Computed values

Compound & Space group & Theory & Fraction of atoms, not counting oxygen and hydrogen, that pass into solution or the gas phase at pH 0 and a potential of 0 V [%] & Volume of oxygen-bearing solid decomposition products relative to the original volume at 0 V and pH 0 & Gibbs free energy relative to the stable Pourbaix phases at 0 V and pH 0 [eV atom⁻¹] \\
\hline
Ta8CN7 & Fm-3m & a Pourbaix diagram (r²SCAN, with tabulated energies of ions and oxides) & 50 & 2.0 & 1.64 \\